* Pd2AlI in I4/mmm: rev-vdW-DF2 volume 21.2 Å³/atom
* Sr2Pt2In in C2/c: r²SCAN volume 25.2 Å³/atom [measured: volume 24.86 Å³/atom (diffraction)]
* chalcopyrite lithium gallium ditelluride: PBE0 volume 29.9 Å³/atom
* Ta3Ni4P4 in Pm: r²SCAN volume 13.4 Å³/atom
* 2H delafossite copper aluminum dioxide: r²SCAN+rVV10 volume 9.8 Å³/atom [measured: volume 9.99 Å³/atom (diffraction)]
* ScMg7 in R-3m: r²SCAN volume 22.6 Å³/atom
* YSiTe3 in R-3: r²SCAN+rVV10 volume 33.1 Å³/atom
* La6LuGa in Fm-3m: GGA-PBEsol volume 30.2 Å³/atom
* MgTiO(PO4)F in P2_12_12_1: GGA-PBEsol volume 10.7 Å³/atom
* NaAuTe2 in P4/mbm: r²SCAN+rVV10 volume 29.4 Å³/atom
* SmCo2Be2 in C2/m: r²SCAN volume 13.8 Å³/atom
* Si7PH7 in Pm: r²SCAN+rVV10 volume 16.4 Å³/atom
* caesium platinide in P4/nmm: r²SCAN+rVV10 volume 39.2 Å³/atom
* half-Heusler MgNiBi: r²SCAN+rVV10 volume 19.6 Å³/atom
* NaCaTi2SiO6(PO4) in C2: r²SCAN volume 11.4 Å³/atom
* K2MgFeF6 in Immm: r²SCAN+U volume 13.3 Å³/atom
* Cs2LiScCl6 in P-3m1: r²SCAN+rVV10 volume 27.4 Å³/atom [measured: Cs2LiScCl6 (R-3m): volume 27.66 Å³/atom (diffraction)]
* LuInSn2 in P4/mmm: r²SCAN+rVV10 volume 24.3 Å³/atom
* Na3MoO3F3 in R3: r²SCAN volume 13.1 Å³/atom [measured: volume 13.31 Å³/atom (diffraction)]
* Tl2SnSeS in R3m: r²SCAN+rVV10 volume 28.4 Å³/atom
* NbSe2Br2 in P-1: r²SCAN+rVV10 volume 26.1 Å³/atom [measured: volume 26.08 Å³/atom (diffraction)]
* Cu3MgS8 in P2/m: r²SCAN volume 17.1 Å³/atom
* Li6NiZn2Ge3 in Imm2: r²SCAN volume 13.4 Å³/atom
* BaMg4 in I4/mmm: r²SCAN volume 32.2 Å³/atom
* cesium manganese triiodide in P6_3/mmc: r²SCAN+U volume 41.7 Å³/atom [measured: volume 40.42 Å³/atom (diffraction)]
* ScTaSe2S2 in C2/m: vdW-DF3-opt2 volume 22.1 Å³/atom
* Ca3Lu2Ge3O12 garnet: r²SCAN volume 12.9 Å³/atom
* Na2MgF4 in Pbca: r²SCAN+rVV10 volume 12.0 Å³/atom
* Na8Ni3Ga4 in P-3m1: r²SCAN+rVV10 volume 27.6 Å³/atom
* InTaS2 in P6_3/mmc: r²SCAN volume 21.0 Å³/atom
* TlLaSe2 in R-3m: r²SCAN volume 32.4 Å³/atom
* SrPtAl2 in Cmcm: r²SCAN volume 22.3 Å³/atom